crystal & symmetry & theory & bulk modulus K [GPa] & experiment \\
\hline
ThBeSbN & P4/nmm & r2SCAN meta-GGA & 78 & - \\
rhombohedral IrPtTe2 & R3m & r²SCAN+D4 & 65 & - \\
α-SnS & Pnma & r2SCAN meta-GGA & 25 & bulk modulus = 36.6 GPa (synchrotron powder XRD under pressure) \\
hexagonal Hf4GeN3 & P63/mmc & r²SCAN+rVV10 & 223 & - \\
trigonal AlScCO & P-3m1 & r²SCAN+rVV10 & 186 & - \\
Cs2Sc(HPO3)2Cl & P-3m1 & r2SCAN meta-GGA & 26 & - \\
tetragonal MnCoSe2 & P-4m2 & r2SCAN meta-GGA & 57 & - \\
tetragonal MoRhSr2O6 & I4/m & r²SCAN+U & 181 & - \\
MgHf2TiN4 & R-3m & r2SCAN meta-GGA & 230 & - \\
Ca2VO4 & P21/c & r²SCAN+U & 101 & - \\
MnTi3Cl8 & P-3m1 & r²SCAN+U+rVV10 & 22 & - \\
monoclinic IrRhLa2B2 & P21 & r2SCAN meta-GGA & 111 & - \\
perovskite VCdO3 & - & r²SCAN+U & 200 & - \\
rhombohedral InGeS & R-3m & r²SCAN+rVV10 & 37 & - \\
monoclinic ordered CuGaTe1.5Se0.5 & C2 & r²SCAN+rVV10 & 61 & - \\
monoclinic TaTi2Hf3N6 & C2/m & r2SCAN meta-GGA & 289 & - \\
hexagonal GaGeAsSe & P63mc & r²SCAN+rVV10 & 34 & - \\
tetragonal BiAg2Li3NaSb & P-4m2 & r2SCAN meta-GGA & 46 & - \\
Hf5NbN6 & C2/m & r2SCAN meta-GGA & 284 & - \\
Ac2MnO4 & P42/ncm & r²SCAN+U & 115 & - \\
TaSbO4 & Pna21 & r2SCAN meta-GGA & 81 & - \\
monoclinic ordered Hf0.25Zr0.5Ti0.25Pt & Pm & r2SCAN meta-GGA & 182 & - \\
orthorhombic Tl3GeO6 & Cmc21 & r2SCAN meta-GGA & 117 & - \\
orthorhombic AlHCl2 & Immm & r²SCAN+rVV10 & 31 & - \\
rhombohedral Sc2Y2BaLi2Te6 & R-3m & r2SCAN meta-GGA & 49 & - \\
tetragonal Sc2Mg5O8 & I4/mmm & r2SCAN meta-GGA & 166 & - \\
trigonal ZrCdTe2I2 & P-3m1 & r²SCAN+D4 & 21 & - \\
orthorhombic ordered YGa0.5Al2.5 & Amm2 & r2SCAN meta-GGA & 75 & - \\
hexagonal ScHO & P63mc & r²SCAN+rVV10 & 155 & - \\
Na6ZnO4 & P63mc & r2SCAN meta-GGA & 62 & - \\
orthorhombic AlGa2N3 & Cmc21 & r2SCAN meta-GGA & 202 & - \\
tetragonal PtCs2Te4Se12 & P-4b2 & r²SCAN+rVV10 & 17 & - \\